First-principles data

PET-OMat, by classical dynamics at 300 K predicts that U<sub>4</sub>BC<sub>3</sub> (C2/m) (temperature: 1600) has a linear expansion coefficient α at 300 K from uMLIP molecular dynamics of 6.7 ×10⁻⁶ K⁻¹.

r²SCAN gives ZrMn<sub>4</sub>Al<sub>8</sub> (I4/mmm) a density of 4.51 g/cm3, an energy relative to competing phases of 33 meV per atom, an energy of cohesion of 3.99 eV atom⁻¹ and a density of states at the Fermi level of 0.48 per eV per atom.

G0W0 from r²SCAN, before the exciton predicts that Sr<sub>2</sub>BN<sub>2</sub>Cl (R-3m) has a calculated G0W0 band gap without excitonic effects of 4.44 eV.

a Pourbaix diagram predicts that PtTeSe (P3m1) has a proportion of atoms other than O and H forming aqueous or gaseous species at 0.8 V and pH 1 of 67 %, a volume ratio of oxygen-containing solid products to the parent phase at pH 1 and 0.8 V of 0.0 and an aqueous decomposition free energy ΔG<sub>pbx</sub> at 0.8 V and pH 1 of 0.40 eV atom⁻¹.

r²SCAN fit to orders, mean field gives Sr<sub>2</sub>Mn<sub>5</sub>As<sub>4</sub>F<sub>2</sub> (P-4m2) (transition: Curie) a Curie temperature T<sub>C</sub> in the mean-field approximation (energy-mapping method) of 1341 K.

Experiment gives CsCrP2S7 (C2) a volume of 24.93 Å³/atom (290 K, diffraction). PBE gives CsCrP<sub>2</sub>S<sub>7</sub> (C2) an average volume per atom of 27.5 Å^3/atom.

a test of r²SCAN's magnetic order (no splitting calculated) gives KRuF<sub>4</sub> (P2<sub>1</sub>/c) an average altermagnetic spin splitting (HSE06) of 0.000 eV.

r²SCAN+rVV10 predicts that La<sub>4</sub>Cu<sub>2</sub>O<sub>4</sub>Se<sub>3</sub> (Amm2) has a formation energy of -2.69 eV atom⁻¹.

r²SCAN predicts that Mn<sub>2</sub>Cl<sub>3</sub> (F-43m) has a maximum on-site magnetic moment of 4.21 μB, a magnetisation μ<sub>0M</sub> of 0.00 T and an energy change from FM to the most stable non-FM ordering of -92.3 meV per magnetic atom.

r²SCAN predicts that Sr3IrCl3 (Pm-3m) has a modulus of elasticity in shear of 24 GPa and a Young's modulus of 59 GPa.

r²SCAN+U predicts that RbCo<sub>2</sub>O<sub>4</sub> (Cc) has a maximum on-site magnetic moment of 2.88 μB, a magnetisation μ<sub>0M</sub> of 0.10 T and an energy change from FM to the most stable non-FM ordering of -451 meV per magnetic atom.

r²SCAN+rVV10 gives NaCaUCl<sub>6</sub> (P3) a calculated electronic band gap of 1.57 eV.